* HfVCoSi2 (I-4m2, No. 119): MACE-MPA-0 (machine-learned potential) formation energy -0.09 eV atom⁻¹
* Bi2TeO6 (Cmce, No. 64), -1% equibiaxial strain in (100): PBEsol E(ε) − E(0) 2.157 meV/atom, average in-plane stress (tensile positive) -2.319 GPa
* LiY2RuO6 (P21/c, No. 14), at the lattice parameters of LiLa2RuO6: PBEsol+DMFT max. long-lived d moment (PM state) 2.382 μB, largest instantaneous d-electron local moment 2.695 μB
* CrPt5 (Cmmm): MGGAC magnetization M 0.64 μB/atom
* melilite-type Ba2CdGe2O7: r2SCAN volume per atom 17.4 Å³ per atom
* CrHfF6 (I4/mmm), no spin: PBEsol E − E(FM start) 1895 meV per Cr atom
* C24H10F24N10Rh2 (P-1, No. 2): rVV10 volume per atom 12.0 Å³ per atom [measured: volume = 12.58 Å³/atom (100 K, diffraction)]
* In2Ga3AlAs6 (C2), C2 order with 36% unlike pairs: PBEsol formation energy -0.28 eV atom⁻¹
* ordered Sn0.5Ge0.5O2 (I-4, No. 82): PBEsol median photon energy of the optical transitions 8.261 eV
* chalcopyrite CdGeP2 (I-42d), +3% biaxial strain in the (001) plane: PBEsol calculated minimum vertical band gap 0.567 eV [measured: unstrained CdGeP2 (chalcopyrite, I-42d): band gap = 1.72 eV]
* SnVS4 (P-3m1, No. 164): rVV10 formation energy -0.65 eV atom⁻¹
* ZrMo2S8 (P-3m1): PET-OMAD-S+D3(BJ) (machine-learned potential) volume per atom 23.1 Å³ per atom
* CdInAsTe (R3m, No. 160): r2SCAN Hill-averaged shear modulus G_H 20.17 GPa, VRH Young's modulus 53.02 GPa, elastic stiffness coefficient c11 78.29 GPa, elastic stiffness coefficient c12 32.73 GPa, elastic stiffness coefficient c13 29.43 GPa, elastic stiffness coefficient c33 88.64 GPa
* Mg2SnS4 (P-3m1, No. 164): HSE06 calculated minimum vertical band gap 2.826 eV, hole effective mass (harmonic mean over directions) 0.683 m_e [measured: Mg2SnS4 (orthorhombic, Pnma): band gap = 2.05 eV (approximate)]
* ZnAl4As4S (R3m, No. 160), under biaxial strain of -3.6% in the (0001) plane, other dimensions fixed: HSE06 calculated minimum vertical band gap 2.364 eV, hole effective mass (harmonic mean over directions) 0.343 m_e, E(ε) − E(0) 36.02 meV/atom, average in-plane stress (tensile positive) -7.702 GPa
* ordered HfCuGe0.5Si0.5As (P-4m2, No. 115): PBEsol lowest optical phonon frequency at Γ (imaginary shown as negative) 79.24 cm^-1
* CrV2ZnN (P4/mmm, No. 123): PBEsol (remark: doubtful) magnetization M 0.07 μB/atom
* Ta2Sn3Te10 (P-3m1, No. 164), +1% equibiaxial strain in (0001): BEEF-vdW electronic density of states near the Fermi level (within about 0.4 eV) 0.567 states/eV per atom
* Ba2CuPd3Zn4 (C222, No. 21), uniaxial strain ε = +2% along [100]: HSE06 volume per atom 21.7 Å³ per atom
* Al5N3PAs (Imm2, No. 44), +1% equibiaxial strain in (010): r2SCAN electronic density of states near the Fermi level (within about 0.2 eV) 0.020 states/eV per atom
* RuPt2NiAl4 (Cmmm, No. 65): PET-OMat-S (machine-learned potential) bulk modulus B 182 GPa
* PbTaNbO6 (P-1, No. 2), ordering with P-1 symmetry, 67% of pairs unlike: PBEsol (remark: doubtful: it relaxed to a cell whose proportions differ from the given one's by over 8%) formation energy -2.51 eV atom⁻¹
* TaMn4Al3 (P4/mmm): AM05 electronic density of states near the Fermi level (within about 0.2 eV) 0.957 states/eV per atom, spin polarization around the Fermi energy -55.47 %, maximum site-projected spin moment 2.291 μB
* LiLuRhSb (F-43m): HISS calculated band gap E_g 0.98 eV